Within r2SCAN meta-GGA, MnFe4Hg [P4/nmm] is found to have a formation energy of 0.07 eV/atom.
Within r2SCAN+rVV10, CoSn3Br3 [P21/m] is found to have a bulk modulus of 28 GPa.
A phosphorus dopant on a sulfur site in (As4S5)(S8)3 [P1, #1] was studied in the study of a defect (r2SCAN+rVV10, along one configuration coordinate), where its room-temperature width of the acceptor's emission band equals 0.29 eV and its defect's Huang-Rhys factor equals 6.8.
Tb3BiO6 [Ia-3] was studied in HSE06 hybrid DFT (remark: 4f levels left out), where its computed band gap equals 3.51 eV.
Experiment gives NiWO4 (P2/c) a static permittivity of 12.4 (powder, microwave Hakki-Coleman resonator). NiWO4 [P2/c] was studied in r2SCAN+U, with HSE06's ε∞, where its static dielectric constant equals 14.6.
ScCoGe [Pnma] was studied in HSE06 hybrid DFT (remark: the magnetic order is undecided), where its net magnetic moment equals 0.00 μB/atom.
ZrIBr2 [Pmmn] was studied in r2SCAN+rVV10, where its density equals 4.62 g/cm³, its energy above competing phases equals 3 meV/atom and its cohesive energy equals 4.00 eV/atom.
wolframite-type ScNbO4 [P2/c] was studied in HSE06 hybrid DFT, where its formation energy equals -3.22 eV/atom.
A silver-site vacancy in AgBeGaTe3 [Cc, #9] was studied in a hydrogen-like model (on r2SCAN+rVV10's band mass) (remark: a hydrogen-like estimate), where its defect's acceptor level, above the valence-band top equals 0.07 eV and its defect's deepest level, from the nearer band edge equals 0.07 eV.
The (102) surface of TaNb2O6 [P42/mnm] was studied in GGA-PBEsol, where its work function equals 3.99 eV.
Within HSE06 hybrid DFT, GdBi11O12(SO3)6 [P1, #1] is found to have a computed band gap of 3.70 eV.
TaNi12In2Te2 [I4mm, #107] was studied in r2SCAN meta-GGA, where its density equals 9.74 g/cm³, its energy above competing phases equals 22 meV/atom, its cohesive energy equals 4.47 eV/atom and its states at Fermi level equals 0.34 per eV per atom.
Within r2SCAN meta-GGA, Mo20FeSi42 [Immm, #71] is found to have a shear modulus of 189 GPa and a Young's modulus of 439 GPa.
ZrCo2Si2 [Pbcm, #57] was studied in r2SCAN meta-GGA, where its net magnetic moment equals 0.16 μB/atom.
Within HSE06 hybrid DFT, BeCoRhO4 [Pnma, #62] is found to have a net magnetic moment of 0.00 μB/atom.
Within r2SCAN meta-GGA, Na2AuAs(100) surface [Cmcm, #63] is found to have an ionization energy of 2.49 eV.